According to DFT (r2SCAN), SiGeO4 (space group F-43m) has a formation energy per atom of -2.34 eV/atom. According to r²SCAN+rVV10, Mo3NbS8 (space group P-6m2) (remark: doubtful: it includes the strain energy of another functional's geometry) has a formation energy per atom of -1.10 eV/atom. According to SevenNet-0+D3(BJ) (machine-learned potential), KNa4AgSb2 (space group R-3m) has a formation energy per atom of -0.40 eV/atom. According to PET-OMat-S (machine-learned potential), Pt3Pd5Si8 (space group Cm) has a formation energy per atom of -0.59 eV/atom. According to DFT (PBE), Al2SbBi (space group Pm) (Pm chemical order, 44% hetero-pairs) (remark: doubtful: it includes the strain energy of another functional's geometry) has a formation energy per atom of -0.04 eV/atom. At the PET-MAD-S 1.6 (machine-learned potential) level, Zn6S5Se (space group P3m1) shows a formation energy per atom of -0.99 eV/atom. At the WC level, Hf2VN3 (space group P-3m1) (remark: doubtful) shows a formation energy per atom of -1.89 eV/atom. At the DFT (PBE) level, CuS (copper(II) sulfide) (space group P63mc) shows a formation energy per atom of -0.17 eV/atom. Experiment gives CuS (P63/mmc) a formation enthalpy of -53.1 kJ/mol (298 K). According to DFT (PBE), La3Y3TaNbO14 (space group P1) (remark: doubtful: it includes the strain energy of another functional's geometry) has a formation energy per atom of -3.35 eV/atom. According to DFT (PBE), rock-salt zirconium nitride has a formation energy per atom of -1.99 eV/atom. In the lab, it shows a formation enthalpy of -87 kcal/mol, or -1.89 eV/atom (298 K). According to MACE-MPA-0+D3(BJ) (machine-learned potential), ordered ZnGe0.25Si0.75As2 (space group P-4) has a formation energy per atom of -0.15 eV/atom. At the DFT (r2SCAN) level, HfVN2 (space group P-6m2) (remark: doubtful: it includes the strain energy of another functional's geometry) shows a formation energy per atom of -1.35 eV/atom. At the SevenNet-l3i5 (machine-learned potential) level, LaTiSbO6 (space group P312) shows a formation energy per atom of -2.62 eV/atom. According to PBE+U, Mn2P3O10 (space group P21/m) has a formation energy per atom of -2.52 eV/atom. According to DFT (PBE), ordered Hf0.5Zr0.5GeO4 (space group I-4m2) (remark: doubtful: it includes the strain energy of another functional's geometry) has a formation energy per atom of -2.51 eV/atom. According to DFT (PBE), ordered WS1.25Se0.75 (space group Cm) (Cm chemical order, 40% hetero-pairs) (remark: doubtful: it includes the strain energy of another functional's geometry) has a formation energy per atom of -0.73 eV/atom. At the MACE-MPA-0 (machine-learned potential) level, NbTi3O8 (space group P2/m) shows a formation energy per atom of -3.04 eV/atom. According to DFT (r2SCAN), Na4Cd2CS2 (space group P4/mmm) has a formation energy per atom of -0.17 eV/atom. According to MACE-MPA-0 (machine-learned potential), Zr2Ta3C2N3 (space group I4mm) has a formation energy per atom of -1.07 eV/atom. According to DFT (PBE), ZrNbCN (space group R3m) has a formation energy per atom of -1.13 eV/atom. According to DFT (PBE), Pb3ZrTi2O9 (space group Pm) (remark: doubtful: it includes the strain energy of another functional's geometry) has a formation energy per atom of -2.32 eV/atom. According to PET-OMat-S (machine-learned potential), NiSi (space group Fm-3m) has a formation energy per atom of 0.03 eV/atom. In the lab, NiSi (Pnma) shows a formation enthalpy of -86.3 kJ/mol. According to PET-OMAD-S (machine-learned potential), ordered In2.5Al0.5NSb2 (space group P3m1) has a formation energy per atom of 0.20 eV/atom. According to DFT (r2SCAN), AlBN2 (space group R3m) has a formation energy per atom of -1.08 eV/atom. According to DFT (PBEsol), hexagonal tungsten disilicide has a formation energy per atom of -0.38 eV/atom. In experiments on WSi2 (I4/mmm), the formation enthalpy is -91.8 kJ/mol, or -0.317 eV/atom. At the DFT (PBEsol) level, Nb2S5 (space group C2/m) shows a formation energy per atom of -0.64 eV/atom. At the DFT (PBE) level, Cu2SnBi (space group P-6m2) (remark: doubtful: it includes the strain energy of another functional's geometry) shows a formation energy per atom of 0.06 eV/atom. At the DFT (PBE) level, ordered In0.25Ga0.75As (space group R3m) shows a formation energy per atom of -0.30 eV/atom. At the TPSS level, Co2AgPd2Si5 (space group P4mm) (remark: doubtful: it includes the strain energy of another functional's geometry) shows a formation energy per atom of -0.22 eV/atom. At the MACE-MPA-0 (machine-learned potential) level, PdPtMn2 (space group F-43m) (remark: not the ground state) shows a formation energy per atom of -0.10 eV/atom. At the DFT (PBE) level, cubic lead zirconate (space group Pm-3m) (remark: doubtful: it includes the strain energy of another functional's geometry) shows a formation energy per atom of -2.43 eV/atom. At the DFT (LDA) level, ordered In0.75Al0.25Sb0.25As0.75 (space group P3m1) shows a formation energy per atom of -0.18 eV/atom.